Calculated properties

compound	space group	case	measured	theory	remark	result
V2Au	No. 12	-	-	r²SCAN	-	mean density of states in a window of roughly ±0.2 eV centred on EF 0.948 states/eV per atom
NbWS3Te	No. 25	gallium incorporated on the tungsten sublattice (10-fold site), 1 in 4	-	r2SCAN+rVV10	-	mean density of states in a window of roughly ±0.4 eV centred on EF 0.283 states/eV per atom
AuSnSb2	No. 122	neutral oxygen interstitial defect, 32-atom cell	-	HSE	-	mean density of states in a window of roughly ±0.4 eV centred on EF 0.356 states/eV per atom
potassium manganese trichloride	No. 11	(001) surface, 8.0 Å film	-	HISS	not the ground state	magnetic moment per atom 1.0 μB per atom
fcc Ir	Fm-3m	-	-	BLYP	-	mean density of states in a window of roughly ±0.4 eV centred on EF 0.947 states/eV per atom
LaYSbBi	No. 160	selenium incorporated on the antimony sublattice, 1 in 7	-	GGA-PBEsol	doubtful	ΔE_sub -1.6 eV
CoAuAgSn2	P3m1	(11-20) surface, 4.3 Å film	-	r²SCAN	doubtful: the cells may differ in a second way, such as a distortion that only some of them made, so their differences needn't come from the stated change	surface formation energy 0.5 J/m²
BaAg5Zn2	Immm	(010) surface, 11.4 Å film	-	r2SCAN+rVV10	-	calculated band gap 0.0 eV
Y4N2S2Se	No. 12	-	-	HSE	-	length of lattice vector a 12.97 angstrom; unit-cell parameter b 3.843 angstrom; unit-cell edge length c 10.01 angstrom; ρ 4.470 g/cc; average distance from each atom to its closest neighbor 2.367 angstrom; lattice angle β of the conventional cell 128.3 deg
MgCu9In2	C2/m	-	-	r²SCAN	-	mean density of states in a window of roughly ±0.4 eV centred on EF 0.361 states/eV per atom
Co3Cu3Al8	No. 2	neutral copper vacancy defect (10-fold site), 28-atom cell	-	LDA	-	mean density of states in a window of roughly ±0.4 eV centred on EF 0.389 states/eV per atom
Pd14BiPbAs4	No. 65	-	-	MACE-MPA-0 (machine-learned potential)	-	formation energy -0.3 eV/atom
TiSnSb	Fddd	(010) surface, 12.1 Å film	-	HSE12	-	calculated band gap 0.0 eV
Sc2NiGa	No. 123	(110) surface, 6.8 Å film	-	LDA	doubtful: it includes the strain energy of another functional's geometry	surface formation energy 1.6 J/m²
Ni5PdFe2	No. 139	-	-	PET-OMat-S (machine-learned potential)	-	Hill shear modulus 88.71 GPa; isotropic Young's modulus in the Voigt–Reuss–Hill (VRH) scheme 225.5 GPa; highest zone-center phonon frequency of the computed cell 297.8 cm⁻¹; mixing enthalpy with respect to Pm-3m Ni3Fe and Pm-3m Pd3Fe 33.92 meV atom⁻¹; polycrystalline Poisson's ratio ν (Hill average) 0.271; longitudinal sound velocity vl (polycrystalline) 5.576 km s⁻¹
Pt2Cu3Al2	No. 160	(11-20) surface, 6.9 Å film	-	HSE	-	calculated band gap 0.0 eV
Ti2Cr2AlC3	P63/mmc	Mn substituting for Cr, 25% Mn	-	r²SCAN	doubtful	unit-cell edge length c 22.69 angstrom
Cs3TlCd2Ti2O8	No. 81	-	-	r²SCAN	-	formation energy -2.2 eV/atom
selenium(VI) oxide	No. 167	-	-	DD-r2SCANH	-	calculated band gap 2.1 eV
NbCoCu	No. 38	iridium incorporated on the cobalt sublattice (6-fold site), 1 in 12	-	BEEF-vdW	-	mean density of states in a window of roughly ±0.4 eV centred on EF 1.258 states/eV per atom; electron spin polarization in an energy window around EF -7.39 %; M_tot per cell 13.37 μB; largest on-site spin moment 1.225 μB
Zn2Al7	No. 162	-	-	GGA-PBEsol	-	lowest optical phonon frequency at Γ (imaginary shown as negative) 94.39 cm⁻¹
K3NaFeCl6	R-3c	-	a = 12.024, c = 13.852 Å (diffraction)	r²SCAN	-	length of lattice vector a 12.02 angstrom; unit-cell edge length c 13.71 angstrom
TaPd6Bi	P4/mmm	Cd substituting for Pd (next to 8 Pd and 4 Ta), 1 in 24	-	HSE	-	mean density of states in a window of roughly ±0.4 eV centred on EF 0.479 states/eV per atom
Pb4S3Se	No. 47	-	-	rVV10	-	length of lattice vector a 4.300 angstrom; unit-cell parameter b 6.088 angstrom; unit-cell edge length c 8.605 angstrom
Pd3In7	Im-3m	Sn substituting for In (4-fold site), 1 in 28	-	vdW-DF3-opt2	doubtful: it includes the strain energy of another functional's geometry	ΔE_sub 0.2 eV
Zn3SSeTe	No. 6	arsenic incorporated on the tellurium sublattice (site 1 of 2), 1 in 4	-	PET-OMat-S (machine-learned potential)	-	ΔE_sub 1.0 eV
SrPtZn	No. 187	(11-20) surface, 8.6 Å film	-	GGA-PBEsol	-	surface formation energy 1.0 J/m²
Nb2W2S5Se3	No. 1	arsenic incorporated on the selenium sublattice (site 3 of 3), 1 in 6	-	vdW-DF	doubtful: it includes the strain energy of another functional's geometry	ΔE_sub 1.4 eV
Cs2Hg3Se4	C2/m	-	-	GGA-PBEsol	-	length of lattice vector a 13.75 angstrom; unit-cell parameter b 14.47 angstrom; unit-cell edge length c 6.525 angstrom
Cd2HgZn3S6	No. 156	neutral cadmium vacancy defect (site 1 of 2), 36-atom cell, from the pure elements	-	MACE-MPA-0+D3(BJ) (machine-learned potential)	-	defect formation energy 3.0 eV
MgCd2ZnS4	No. 160	(11-20) surface, 8.0 Å film	-	r²SCAN	-	surface formation energy 0.5 J/m²
YCo2P2	No. 129	(100) surface, 5.8 Å film	-	PBEsol+DMFT	-	calculated band gap 0.0 eV